DFT-r2SCAN run on ReCd8Zn7Si16P32 [C2] finished: shear modulus = 49 GPa, Young's modulus = 124 GPa
r2SCAN+rVV10 run on LaWBO6 [P21], (100) surface finished: semilocal ionisation energy = 8.48 eV, semilocal electron affinity = 4.11 eV
DFT-r2SCAN run on Sc2WRu3 (010) surface [Cmmm] finished: work function = 4.00 eV
the study of a defect (r2SCAN, against HSE06's band edges, with one trapped carrier's self-interaction removed) run on HgZn3S4 [Pmn2_1], Ag_Zn finished: defect's formation energy in mid-gap, under the growth that favours it = 0.38 eV
HSE06 with spin-orbit coupling where it matters, at 300 K run on BaGe2P2 [P42mc] finished: density-of-states mass of the holes in HSE06 = 0.33 mₑ
DFT-r2SCAN run on Bi7O5F11 [C2] finished: formation energy = -2.20 eV per atom
DFT-r2SCAN run on BaNiSi2 [Cmcm] finished: shear modulus = 29 GPa, Young's modulus = 76 GPa
the study of doping limits (r2SCAN+rVV10, against HSE06's band edges) run on Ag2InGaTe4 [I-4] finished: n-type doping limit below the conduction-band bottom = 0.40 eV, p-type doping limit above the valence-band top = -0.14 eV
r2SCAN+rVV10 run on TlGaF6 [R-3] finished: electron effective mass = 0.57 electron masses
DFT-HSE06 run on La2ZnO4 [Cmce] finished: calculated least direct gap = 3.53 eV, calculated band gap with spin-orbit coupling = 3.53 eV, density = 6.89 g/cm³, energy above competing phases = 91 meV/atom
DFT-HSE06 run on Ca3Lu4O9 [R3] finished: calculated band gap = 5.42 eV
r2SCAN+rVV10 run on Ba3Lu4O9 (01-15) surface [R32] finished: surface energy = 1.31 J/m²
r2SCAN+rVV10 run on Y4GeS3 [I4/mmm] finished: bulk modulus = 92 GPa
DFT-HSE06 run on zinc-blende boron nitride finished: calculated band gap = 5.79 eV; vs measured: band gap = 6.4 eV (cubic)
DFT-HSE06 run on cadmium metagermanate [C2/c] finished: calculated least direct gap = 3.43 eV
r2SCAN+U+rVV10 run on chromium(II) phosphate [P2_1/c] finished: volume = 11.6 Å³ per atom
r2SCAN+rVV10 with independent particles and HSE06's gap, at 589 nm run on Rb2LiPO4 [Cmc21], gap: HSE06, wavelength: 589, thickness: 500 finished: refractive index at 589 nm, if that lies below the direct gap = 1.59, birefringence at 589 nm, if that lies below the direct gap = 0.008
DFT-r2SCAN run on NaCo3O6 [C2/m] finished: volume = 11.2 Å³ per atom
r2SCAN+U run on LiGe2VO6 [C2/c] finished: largest atomic moment = 1.48 μB, magnetisation = 0.00 T, lead of parallel spins over the best other order = -7 meV per magnetic atom; vs measured: LiGe2VO6 (monoclinic pyroxene, antiferromagnetic, P21/c): ordered moment = 1.14 μB (powder, for V, neutron scattering)
DFT-r2SCAN run on MoPt5 [C2/m], slab: large finished: adsorption energy of H by r2SCAN = -0.64 eV, adsorption energy of CO by r2SCAN = -1.923 eV, adsorption energy of H less that of CO by r2SCAN = 1.28 eV
DFT-r2SCAN run on Sr2CuSn6 [Amm2] finished: magnetic moment = 0.00 μB per atom
RPBE run on Cu5S4 (111) surface [I-42m] finished: surface energy = 0.26 J/m²
r2SCAN, against HSE06's band edges run on zinc-blende ZnSe, C_i finished: defect's donor level, below the conduction-band bottom = 1.34 eV, defect's acceptor level, above the valence-band top = 2.01 eV, defect's deepest level, from the nearer band edge = 1.07 eV
DFT-r2SCAN run on Nb2Ge [Pnma] finished: volume = 17.1 Å³ per atom
DFT-r2SCAN run on Mn2CuAl3 (131) surface [Cmmm] finished: work function = 4.53 eV
r2SCAN+rVV10 run on PbZr4S8 [R-3m] finished: formation energy = -1.63 eV per atom
r2SCAN+U, at the ground state's structure run on tristrontium aluminate [I4/mmm] finished: estimated depth of Ce³⁺'s 5d level below the conduction band = 0.54 eV
DFT-r2SCAN run on CaBi4O9 [Cmc2_1] finished: formation energy = -1.44 eV per atom
DFT-r2SCAN run on K2AgP (110) surface [Cmcm] finished: surface energy = 0.39 J/m²
DFT-r2SCAN run on HfSnO3 [Pbam] finished: density = 8.14 g/cm³, energy above competing phases = 164 meV/atom, cohesive energy = 6.31 eV/atom
DFT-r2SCAN run on GdMg (101) surface [P4/mmm] finished: adsorption energy of whole CH4 in r2SCAN = -0.18 eV
HSEsol run on LaTiSbO6 [P312] finished: calculated band gap = 4.78 eV